DFT results

## Zr6C5N in C2/m
PET-OMat-S (machine-learned potential) results
shear modulus (Hill average): 159.7 GPa
Young's modulus (Hill average): 385.0 GPa

## Cs2ZrI6 in Fm-3m
MACE-MPA-0 (machine-learned potential) results
shear modulus (Hill average): 3.21 GPa
Young's modulus (Hill average): 8.21 GPa
elastic constant C11: 8.80 GPa
elastic constant C12: 4.91 GPa
elastic constant C44: 4.49 GPa
Poisson's ratio (Hill average): 0.279

## Fe2PtNi in Cmmm
MACE-MPA-0 (machine-learned potential) results
shear modulus (Hill average): 84.56 GPa
Young's modulus (Hill average): 221.7 GPa
Poisson's ratio (Hill average): 0.311
longitudinal speed of sound in a polycrystal: 5.120 km/s
transverse speed of sound in a polycrystal: 2.682 km/s
elastic Debye temperature: 380.8 K

## ZrTaNb4N6 in P3m1
MACE-MPA-0 (machine-learned potential) results
shear modulus (Hill average): 162.4 GPa
Young's modulus (Hill average): 425.9 GPa
elastic constant C11: 628.5 GPa
elastic constant C12: 256.4 GPa
elastic constant C13: 224.6 GPa
elastic constant C33: 726.7 GPa

## B2 NiAl in Pm-3m
EAM (force field) results
shear modulus (Hill average): 67.58 GPa
Young's modulus (Hill average): 177.9 GPa
elastic constant C11: 198.4 GPa
elastic constant C12: 143.1 GPa
elastic constant C44: 121.1 GPa
Poisson's ratio (Hill average): 0.316
lab value: shear modulus = 71.5 GPa (B2, 298 K), Young's modulus = 193 GPa (polycrystal, 295 K), C11 = 204.6 GPa (single crystal), C12 = 143 GPa (B2, single crystal, 298 K), C44 = 113 GPa (β2 (CsCl type), single crystal, 298 K), Poisson's ratio = 0.313 (polycrystal, 295 K)

## anti-K2NiF4-type Ca4P2O
r2SCAN+rVV10 results
shear modulus (Hill average): 49.64 GPa
Young's modulus (Hill average): 119.9 GPa
elastic constant C11: 154.4 GPa
elastic constant C12: 21.84 GPa
elastic constant C13: 32.28 GPa

## In4Ga4SSe7 in Pm
PET-MAD-S 1.6+D3(BJ) (machine-learned potential) results
shear modulus (Hill average): 18.18 GPa
Young's modulus (Hill average): 45.80 GPa
Poisson's ratio (Hill average): 0.259

## RhMn in Pm-3m
MACE-MPA-0 (machine-learned potential) results
shear modulus (Hill average): 77.64 GPa
Young's modulus (Hill average): 205.3 GPa
elastic constant C11: 258.4 GPa
elastic constant C12: 158.9 GPa
elastic constant C44: 104.7 GPa
Poisson's ratio (Hill average): 0.322